Task: estimate the HSE06@PBE result for cubic CaZrO3 in Pm-3m.
Answer: calculated E_gap 5.26 eV

Task: estimate the PBE+SOC result for Pb6SSe5 in C2/m (remark: doubtful: the gap is so narrow that the bands may be crossed or inverted).
Answer: calculated E_gap 0.08 eV

Q: What does r2SCAN meta-GGA give for Hf2TiSiO8 in I-4m2?
A: The calculated E_gap is 4.26 eV.

Q: What does r2SCAN meta-GGA give for Cr5P4I4 in P3m1?
A: The calculated E_gap is 0.00 eV.

Q: What does GW (G0W0 from PBE) give for wurtzite GaN (+2% isotropic strain within the (0001) plane)?
A: The calculated E_gap is 2.80 eV.
Experimentally, unstrained GaN (P63mc) has a band gap of 3.4 eV (bulk).

Q: What does DFT (PBE) give for Al2Sn in Immm (under an applied pressure of 2 GPa)?
A: The calculated E_gap is 0.00 eV.

Q: What does DFT (PBE) give for SnTiPb2O6 in I4mm ((001) biaxial strain, ε∥ = -1.5%, ε⊥ = 0)?
A: The calculated E_gap is 2.58 eV.

Task: estimate the HSE06 hybrid DFT result for wurtzite GaAs (under an applied pressure of 2 GPa).
Answer: calculated E_gap 1.55 eV
In experiments on GaAs (zincblende, F-43m) at ambient pressure, the band gap is 1.4 eV.

Q: What does HSE06 hybrid DFT give for GaInP2 in P3m1?
A: The calculated E_gap is 1.33 eV.
In experiments on GaInP2 (alloy, F-43m), the band gap is 1.9 eV (295 K).

Q: What does AM05 give for Ga6P5As in P3m1?
A: The calculated E_gap is 1.39 eV.

Q: What does PBE0@PBE give for fluorite HfO2?
A: The calculated E_gap is 6.37 eV.
As measured, HfO2 (amorphous) has a band gap of 5.7 eV (electron energy loss spectroscopy).

Task: estimate the r2SCAN meta-GGA result for Sn3Ag12Sb in Pmm2.
Answer: calculated E_gap 0.00 eV

Q: What does PBE0@PBE give for moissanite-6H (SiC) (-2.4% isotropic strain within the (11-20) plane)?
A: The calculated E_gap is 3.30 eV.
As measured, unstrained SiC (6H, P63mc) has a band gap of 3.0 eV (indirect).

Q: What does HSE06@PBE give for ZnCd5S5Se in P2 (-3% axial strain in the [001] direction)?
A: The calculated E_gap is 1.94 eV.

Q: What does HSE06@PBE give for GaInS2 in P-6m2 (-2.4% axial strain in the [0001] direction)?
A: The calculated E_gap is 1.60 eV.

Q: What does DFT (PBE) give for MnFePtNi9 in Amm2 (+4.5% uniaxial strain along [100])?
A: The calculated E_gap is 0.00 eV.

Task: estimate the HSE06@PBE result for AlBaBO3F2 in P-62c (+1.5% axial strain in the [0001] direction).
Answer: calculated E_gap 8.19 eV
Experiment gives unstrained AlBaBO3F2 (P-62c) an optical gap of 7.52 eV (UV absorption edge).

Task: estimate the DFT (PBEsol) result for Ge4SnSe5 in I4/mmm.
Answer: calculated E_gap 0.00 eV

Q: What does HSE06@PBE give for SnGe2Te3 in Immm?
A: The calculated E_gap is 0.35 eV.

Task: estimate the WC result for CdGeO3 in R-3c.
Answer: calculated E_gap 1.06 eV

Task: estimate the DFT (PBEsol) result for LuN in Fm-3m (remark: doubtful: the gap is so narrow that the bands may be crossed or inverted).
Answer: calculated E_gap 0.06 eV
Measurements on it find a band gap of 1.6 eV (rock-salt).

Q: What does HSE06 hybrid DFT give for Cu2O in Pn-3m?
A: The calculated E_gap is 2.21 eV.
When it is measured, the band gap is 2.2 eV (direct).

Task: estimate the r2SCAN meta-GGA result for Zn5PbS3Se3 in Cm.
Answer: calculated E_gap 1.39 eV

Q: What does B3LYP give for In3Sb2As in P3m1 (+2.25% shear strain between [0001] and [11-20]) (remark: doubtful: the run may have ended in a false, metastable or unconverged electronic or spin state)?
A: The calculated E_gap is 0.51 eV.

Task: estimate the r2SCAN meta-GGA result for TiZr2N3 in P21/m.
Answer: calculated E_gap 0.00 eV

Task: estimate the r2SCAN meta-GGA result for cubic perovskite TiBaO3 (-1.5% isotropic strain within the (001) plane).
Answer: calculated E_gap 2.13 eV
As measured, unstrained TiBaO3 (Pm-3m) has a band gap of 3.41 eV (thermal gap from high-temperature equilibrium conductivity (above 600 C), conductivity minimum vs PO2).

Task: estimate the HSE06 hybrid DFT result for SrPbTi2O6 in Pmn21.
Answer: calculated E_gap 3.14 eV
Experimentally, Pb0.5Sr0.5TiO3 (alloy) has an optical gap of 3.55 eV (film).

Q: What does r2SCAN meta-GGA give for Sr2HfZrO6 in P4/m (on the lattice of Sr2HfTiO6)?
A: The calculated E_gap is 4.19 eV.

Task: estimate the GFN1-xTB (tight binding) result for W2S3Se in Cm.
Answer: calculated E_gap 1.63 eV

Q: What does DFT (PBEsol) give for AlWTi in P-6m2?
A: The calculated E_gap is 0.00 eV.

Q: What does GW (G0W0 from PBE) give for cubic SrZrO3 in Pm-3m?
A: The calculated E_gap is 4.98 eV.

Task: estimate the rev-vdW-DF2 result for MoWTe4 in P-6m2 (-1.6% isotropic strain within the (0001) plane).
Answer: calculated E_gap 0.64 eV